Calculated properties

* MnAg₂AuS₄ (space group I4̄2m), -0.5% biaxial strain in the (001) plane: r2SCAN meta-GGA magnetic moment per atom 0.26 μB/atom
* Sc6Pt4AlGa (space group C2/m): MACE-MPA-0 (machine-learned potential) cell volume per atom 19.1 Å^3/atom
* YPdCu₄ (space group R3m), on the lattice of YPdAu4: r2SCAN-L density of states within about 0.2 eV of the Fermi energy 0.531 states/eV per atom
* lithium hydrogen selenide (space group Cc), +1.6% uniaxial strain along [001], other dimensions held: PET-OMat-S (machine-learned potential) (remark: doubtful: a control may not isolate what it is meant to, or may not be quite as described) lowest zone-center optical phonon frequency (negative if imaginary) 76.34 cm-1
* ordered Sn₀.₈Ge₀.₂S₀.₈Se₁.₂ (space group P3m1): MGGAC directionally averaged hole effective mass (harmonic mean) 0.652 m₀
* Rh₃Ir (space group Pm3̄m): r2SCAN meta-GGA density of states within about 0.2 eV of the Fermi energy 1.217 states/eV per atom, average electron speed at the Fermi level 5.292 10⁵ m/s
* LiSr₂NSe (space group P4/mmm): TPSS calculated band-gap energy 0.23 eV
* ScGaAl2N4 (space group Pmm2), +1% biaxial strain in the (001) plane: r2SCAN meta-GGA lowest zone-center optical phonon frequency (negative if imaginary) 162.1 cm-1, average high-frequency dielectric constant 5.192, isotropically averaged refractive index n(λ → ∞) 2.279
* CaZnSi₂ (space group R3̄m): DFT (PBEsol) lowest zone-center optical phonon frequency (negative if imaginary) 61.92 cm-1
* ZrTaSi₂ (space group P2₁/m): HSE06 hybrid DFT cell volume per atom 16.2 Å^3/atom
* CuGaSiSe4 (space group I-4): DFT-LDA (remark: doubtful: it includes the strain energy of another functional's geometry) E_f -0.42 eV per atom
* PbSnSSe (space group P2/m): HISS calculated band-gap energy 0.18 eV
* Sr2MnO2Cl2 (space group I4/mmm), -1.6% uniaxial strain along [001]: DFT-LDA density of states within about 0.2 eV of the Fermi energy 0.337 states/eV per atom, near-E_F spin polarization -73.64 %, highest spin moment of any atom 3.860 Bohr magnetons
* CaZr₂Ni₂ (space group I4/mmm): r2SCAN meta-GGA density of states within about 0.2 eV of the Fermi energy 0.451 states/eV per atom
* AgHg₂GaSe₂S₂ (space group Fmm2): HSE06 hybrid DFT mixing energy relative to AgHg₂GaSe₄ and AgHg₂GaS₄ in the I4̄2m structure 6.062 meV atom⁻¹
* CaCu₄Sb₂ (space group R3̄m): optB88-vdW density of states within about 0.2 eV of the Fermi energy 0.265 states/eV per atom
* In₃Se₂S₂ (space group C2/m), -4.5% biaxial strain in the (001) plane: SG4 density of states within about 0.2 eV of the Fermi energy 0.191 states/eV per atom
* ordered SbNTe₀.₅Se₀.₅ (space group P1̄): HSE06+D3(BJ) (remark: doubtful: the cell isn't fully relaxed) E_f 0.04 eV per atom
* NiV2Te4 (space group C2/m): DFT (PBEsol) cell volume per atom 20.2 Å^3/atom
* ordered Ba₀.₇₅Ca₀.₂₅Te (space group Cmmm), -1% biaxial strain in the (001) plane: mBEEF cell volume per atom 41.3 Å^3/atom
* scandium aluminate (space group P2₁/m), +3% biaxial strain in the (100) plane, other dimensions held: SCAN0 calculated smallest direct gap 7.611 eV
* Rb2Cu2SSe (space group Amm2): r2SCAN meta-GGA density 3.592 g/cc, average nearest-neighbour interatomic distance 2.587 Å, a-axis length 5.004 Å, lattice constant b 5.105 Å, c 14.81 Å, average distance from the Rb site to its 9 nearest neighbors 3.567 Å
* GdCuO₂ (space group P6₃/mmc): rigid-ion Morse (force field) (remark: doubtful: it relaxed to a cell whose proportions differ from the given one's by over 8%) cell volume per atom 15.8 Å^3/atom
* MgZn₂Se₃ (space group I4̄m2): optPBE-vdW E_f -0.92 eV per atom
* LiHfNO (space group P6̄m2): DFT-LDA incompressibility 190 GPa
* Ti2Ru3Ga (space group P4/mmm): HSE06 hybrid DFT (remark: without LO-TO splitting) highest-frequency Γ mode without LO–TO splitting 368 cm-1
* Ti₃Au₂ (space group I4/mmm): r2SCAN meta-GGA cell volume per atom 17.0 Å^3/atom
* ScInO₃ (space group R3̄): PBEsol0 calculated band-gap energy 5.53 eV
* ordered Sc₀.₅In₀.₅N (space group Cm): DFT (PBEsol) static dielectric constant ε_0 12.9
* MnCo₄Pd (space group P2/m): N12 density of states within about 0.2 eV of the Fermi energy 1.031 states/eV per atom, near-E_F spin polarization -47.21 %, highest spin moment of any atom 2.964 Bohr magnetons
* α-Ti (space group P63/mmc), +1.2% biaxial strain in the (10-10) plane: HISS cell volume per atom 17.3 Å^3/atom; vs experiment: unstrained Ti (P63/mmc): volume = 17.66 Å³/atom (diffraction)
* CaRuO₄ (space group I4₁/a), +0.5% biaxial strain in the (001) plane: r2SCAN meta-GGA (remark: without LO-TO splitting) highest-frequency Γ mode without LO–TO splitting 832 cm-1